TiSiO4 (space group Cmmm) by AM05 => computed band gap 1.11 eV
LaAgO2 (space group P63/mmc), at 20 GPa by BLYP => volume 17.4 Å³/atom
ZrTiS4 (space group I-4m2), +2% biaxial strain in the (110) plane, other dimensions held by PBEsol (remark: doubtful) => density of states within about 0.2 eV of the Fermi level 0.085 states/eV per atom
spinel disodium tungstate by PBEsol => volume 13.6 Å³/atom; vs experiment: volume = 13.59 Å³/atom (298 K, diffraction)